Simulation summary

compound  space group  case  lab value  method  remark  result
SnC6Si  I-4  -  -  r²SCAN  -  onset of strong absorption (10 per μm) 3.913 eV; reflectance at 589 nm 25.00 %; refractive index at 589 nm 3.000; extinction coefficient at 589 nm 0.021; refractive index at 193 nm 3.351; extinction coefficient at 193 nm 2.120
Ga2RuY6  P31m  Ru_Ga⁰ defect, 27-atom cell, from the pure elements  -  HSE  doubtful: it includes the strain energy of another functional's geometry  formation energy 1.07 eV
SrMg2Rh  Cmcm  (001) surface, 16.0 Å film  -  LDA  -  calculated band gap 0.00 eV
Mg2Zn2SeTe3  Pm  Cl substituting for Se, 1 in 4  -  r2SCAN+D3(BJ)  -  substitution energy 0.74 eV
Al  P31m  -  -  r²SCAN  doubtful  density of states within about 0.4 eV of the Fermi level 0.438 states/eV per atom
PtPdGe  I-4m2  -  -  r²SCAN  -  density of states within about 0.4 eV of the Fermi level 0.294 states/eV per atom
Cu3CsS2  P-3m1  As_S defect, 1 in 12  -  GGA-PBEsol  doubtful: the moment doesn't fit the electron count, so bands are partly filled on this k-mesh  net spin moment of the cell 0.555 μB; largest spin moment on one atom 0.074 μB
MgZnO2  Pmma  B substituting for Zn (site 1 of 2), 1 in 8  -  optB86b-vdW  doubtful: it includes the strain energy of another functional's geometry  substitution energy 2.26 eV
SnTa8(110)  I4/mmm  13.9 Å film  -  HSE  -  calculated band gap 0.00 eV
Al4InN5  I-4  -  Al0.8In0.2N (alloy, P63mc): band gap = 4.44 eV (film, in the basal plane, 300 K, spectroscopic ellipsometry)  HISS  -  calculated band gap 5.05 eV
ZrPd2Sn  Fm-3m  -  -  MACE-MPA-0 (machine-learned potential)  -  volume 18.2 Å³ per atom
AlInSe3  -  V_Se⁰ defect (next to 1 Al) in a sheet, 45-atom cell  -  r2SCAN+rVV10  doubtful  ionization energy 6.41 eV